Calculated properties

## trigonal TiVS4 in P-3m1, -1.6% biaxial strain in the (0001) plane
PBE+D3(BJ) results
density of states within about 0.2 eV of the Fermi level: 0.454 states/eV per atom
spin polarisation near the Fermi level: 6.21 %
largest spin moment on one atom: 0.486 μB
energy relative to the unstrained cell: 4.400 meV/atom
mean in-plane stress, positive in tension: -2.566 GPa

## monoclinic ordered MgGa0.5Al1.5O4 in Cm, +1.5% uniaxial strain along [010]
PBE0@PBE results
calculated band gap: 5.80 eV

## orthorhombic MoPtNi in Imm2
DFT-LDA results
transverse speed of sound in a polycrystal: 3.000 km/s
elastic Debye temperature: 422.7 K

## trigonal CoIrAgCu in P3m1, on the lattice of RuIrAgCu
GGA-PBE results
density of states within about 0.2 eV of the Fermi level: 0.913 states/eV per atom
mean Fermi velocity: 3.438 10⁵ m/s
spin polarisation near the Fermi level: -38.99 %
largest spin moment on one atom: 1.884 μB
Drude plasma energy (mean over directions): 5.755 eV
Drude plasma energy (in the basal plane): 6.299 eV

## cubic GaN
r²SCAN+D3(BJ) results
calculated band gap: 2.20 eV
measured: band gap 3.23 eV (zincblende, direct, modulated photoreflectance)

## orthorhombic InAg3O2 in Cmme
GGA-PBE results
volume: 19.3 Å³/atom

## maricite NaMnPO4 in Pnma, -0.5% biaxial strain in the (100) plane
r²SCAN+rVV10 results
remark: not the ground state
calculated band gap: 2.89 eV
measured: unstrained NaMnPO4 (Pnma): band gap 5.18 eV (powder, UV-vis absorption)

## tetragonal ordered Cd0.8Zn0.2Se in I-4m2, +1.6% uniaxial strain along [001]
r²SCAN results
mean transverse strain: -0.662 %

## tetragonal AgPbAs in P42/mmc
revPBE results
density of states within about 0.2 eV of the Fermi level: 0.251 states/eV per atom

## trigonal TaWMoP3 in P3m1
PET-OMat-S (machine-learned potential) results
lowest optical phonon at the zone centre (negative if imaginary): 120.4 cm⁻¹

## monoclinic Hg in C2/m
optB88-vdW results
volume: 30.3 Å³/atom
measured: Hg (P21/c): volume 45.13 Å³/atom (diffraction)

## monoclinic LiScV2O7 in C2
PBE+U results
lattice constant a: 7.123 Å
lattice constant b: 8.602 Å
lattice constant c: 5.020 Å
β of the conventional cell: 105.2 °

## Nb2AlC MAX phase in P63/mmc, +1.6% biaxial strain in the (11-20) plane
GGA-PBEsol results
density of states within about 0.2 eV of the Fermi level: 0.410 states/eV per atom
energy relative to the unstrained cell: 8.195 meV/atom
mean in-plane stress, positive in tension: 5.629 GPa

## monoclinic VNbO4 in Pc, +1.6% biaxial strain in the (001) plane
GGA-PBEsol results
calculated band gap: 0.00 eV

## cubic perovskite BaSnO3
GW (G0W0@PBE) results
calculated smallest direct gap: 3.072 eV
measured: smallest direct gap 3.1 eV (cubic perovskite, single crystal, optical transmission)

## rhombohedral TiW in R-3m
vdW-DF2 results
density of states within about 0.2 eV of the Fermi level: 1.510 states/eV per atom
mean Fermi velocity: 3.805 10⁵ m/s

## GaAs, +2% biaxial strain in the (110) plane, other dimensions held
TASK results
mean electron mass: 0.06 m_e
measured: unstrained GaAs (cubic (Td), F-43m): electron mass 0.066 m_e (single crystal)

## tetragonal Hf2CS2 in I4/mmm
r²SCAN results
remark: doubtful
density of states within about 0.2 eV of the Fermi level: 0.059 states/eV per atom

## rhombohedral LiZn5O3F5 in R3m
GGA-PBEsol results
density: 4.982 g/cm³
mean distance to the nearest neighbour: 1.976 Å
lattice constant a: 6.104 Å
lattice constant c: 14.78 Å
mean distance from the Zn site to its first shell of neighbours: 2.071 Å

## hexagonal TiMn2 in P63/mmc, +2.4% biaxial strain in the (0001) plane
LDA (VWN) results
net moment: 0.00 μB/atom

## trigonal ordered In0.75Ga0.25Se0.75S0.25 in P3m1, -3% biaxial strain in the (0001) plane
PBE+D3(BJ) results
calculated smallest direct gap: 1.035 eV

## tetragonal LaYCuS4 in I4mm, at 20 GPa
GGA-PBEsol results
density of states within about 0.2 eV of the Fermi level: 0.185 states/eV per atom

## hexagonal Na3Bi in P63/mmc
GGA-PBEsol results
lowest optical phonon at the zone centre (negative if imaginary): 32.99 cm⁻¹

## Mn2Pd3Ni3 in P4mm
GGA-PBEsol results
net moment: 1.17 μB/atom